Simulation summary

[PBE0@PBE] CdZnSn2O6 (R3), +0.75% biaxial strain in the (10-10) plane: theoretical smallest direct gap = 3.828 eV
[r2SCAN] monoclinic Ca4GeN4 (P21/c, no. 14), (010) biaxial strain, ε = -1.5%: longest distance from N to its first shell of neighbours = 1.939 Å, strain normal to the (010) plane = 0.779 %
[PBEsol] LaCu2AlO4 (C2/m): shortest distance from Al to its first shell of neighbours = 1.862 Å, longest distance from Al to its first shell of neighbours = 2.059 Å
[SCAN] rutile niobium dioxide (remark: doubtful: it includes the strain energy of another functional's geometry): formation energy = -2.8 eV per atom [experimental value: formation enthalpy -797 kJ/mol (rutile type)]
[PBE] WC-type NbN (P-6m2), -2.4% biaxial strain in the (0001) plane: lowest optical phonon at the zone centre (negative if imaginary) = 533.0 cm⁻¹
[PBEsol] monoclinic HfSi4Ti3 (Pm, no. 6), [001] axis strained uniaxially by +2.4%: density of states within about 0.2 eV of the Fermi level = 0.306 states/eV per atom, energy relative to the unstrained cell = 4.521 meV/atom, uniaxial stress, positive in tension = 4.054 GPa
[PBEsol] orthorhombic Al3NiTi2 (Pmm2, no. 25): volume = 15 Å³ per atom
[r2SCAN] tetragonal PPbSbZn2 (P4mm, no. 99), at a pressure of 1 GPa: theoretical band gap = 0.0 eV
[GFN1-xTB (tight binding)] cubic SiSn (Pm-3m, no. 221), at a pressure of 2 GPa: volume = 17 Å³ per atom
[PET-OMAD-S+D3(BJ) (machine-learned potential)] rhombohedral ZnGeN2 (zinc germanium nitride) (R3m, no. 160), at a pressure of 3 GPa (remark: without LO-TO splitting): highest zone-center phonon frequency = 792 cm⁻¹ [experimental value: ZnGeN2 (Pna21) at ambient pressure: highest zone-centre phonon 785.9 cm⁻¹ (single crystal, polarized micro-Raman)]
[PET-OMAD-S (machine-learned potential)] orthorhombic AsIn8P7 (Fmm2, no. 42), (001) biaxial strain, ε = -1%: volume = 26 Å³ per atom
[WC] CsCl-type CuY (remark: without LO-TO splitting): highest zone-center phonon frequency = 146 cm⁻¹
[PBE] monoclinic BiCuNi3Sn2 (Cm, no. 8), [001] axis strained uniaxially by +1%: density of states within about 0.2 eV of the Fermi level = 0.581 states/eV per atom, energy relative to the unstrained cell = 0.324 meV/atom, uniaxial stress, positive in tension = 0.578 GPa
[HSEsol] cubic GeHfO3 (Pm-3m, no. 221): theoretical smallest direct gap = 2.821 eV
[MACE-MPA-0 (machine-learned potential)] double perovskite Ba2NbO6Sc: formation energy = -3.2 eV per atom
[r2SCAN] ScNbP2 (Pmc21): density of states within about 0.4 eV of the Fermi level = 0.513 states/eV per atom
[MACE-MPA-0 (machine-learned potential)] rhombohedral PbGeO3 (lead metagermanate) (R32, no. 155): bulk modulus = 126 GPa [experimental value: PbGeO3 (Pm-3m): bulk modulus 196 GPa (powder, Birch-Murnaghan fit to diamond-anvil-cell P-V data)]
[PBEsol+D3] tetragonal ClLaTe (P4/nmm, no. 129), [110] axis strained uniaxially by -3.6% (remark: without LO-TO splitting): highest zone-center phonon frequency = 276 cm⁻¹
[r2SCAN] phenacite-type germanium nitride, initialized in the P63 phase: mean electronic relative permittivity = 4.806
[MS2] orthorhombic CoFe (Cmmm, no. 65), at a pressure of 8 GPa: density of states within about 0.2 eV of the Fermi level = 0.529 states/eV per atom, mean Fermi velocity = 5.370 10⁵ m/s, spin polarisation near the Fermi level = -42.47 %, largest spin moment on one atom = 2.582 μB [experimental value: CoFe (ordered CsCl type, Pm-3m) at ambient pressure: ordered moment 3.05 μB (for Fe, approximate)]
[LAK] WMoN2 (Pmm2), +2.25% shear strain between [010] and [100]: density of states within about 0.2 eV of the Fermi level = 0.504 states/eV per atom, mean Fermi velocity = 5.710 10⁵ m/s
[PW91] cubic FePt (iron platinum) (Pm-3m, no. 221) (remark: not the ground state; doubtful: it includes the strain energy of another functional's geometry): formation energy = 0.0 eV per atom [experimental value: FePt (P4/mmm): formation enthalpy -46 kJ/mol (high-temperature direct synthesis calorimetry)]
[LAK] TiNbCl6 (Fm-3m): density of states within about 0.2 eV of the Fermi level = 0.730 states/eV per atom
[WC] zinc blende magnesium oxide: volume = 12 Å³ per atom [experimental value: MgO (Fm-3m): volume 9.33 Å³/atom (298 K, diffraction)]
[revPBE] CrGeO4 (Cmmm): largest spin moment on one atom = 2.076 μB
[PBEsol] hexagonal Ga2W (P63/mmc, no. 194) (remark: doubtful): mean distance from the Ga site to its 3 nearest neighbours = 2.422 Å
[PBEsol] rhombohedral C5NbTa2Ti2 (R3m, no. 160), [1-100] axis strained uniaxially by -2%: lattice constant a = 3.064 Å, lattice constant c = 38.17 Å, density = 9.686 g/cm³, mean distance to the nearest neighbour = 2.169 Å, shortest distance from C to its first shell of neighbours = 2.142 Å, longest distance from C to its first shell of neighbours = 2.217 Å
[PBE] CuPt-ordered AlAs2Ga, (0001) biaxial strain, ε = +3.6%: energy relative to the unstrained cell = 25.88 meV/atom, mean in-plane stress, positive in tension = 4.609 GPa
[PET-OMAD-S (machine-learned potential)] monoclinic Br3CsI3RbZr (C2, no. 5) (remark: without LO-TO splitting): highest zone-center phonon frequency = 228 cm⁻¹
[PBEsol] tetragonal HfN2Ru (P4/mmm, no. 123): density = 12.10 g/cm³, mean distance to the nearest neighbour = 2.190 Å, lattice constant a = 3.104 Å, lattice constant c = 4.380 Å, mean distance from the Ru site to its 6 nearest neighbours = 2.193 Å
[AM05] tetragonal Al8Mn4Sc (I4/mmm, no. 139): density of states within about 0.4 eV of the Fermi level = 0.669 states/eV per atom
[PBE] Zn2SnGeO6 (R3), -1% biaxial strain in the (0001) plane: strain normal to the (0001) plane = 0.766 %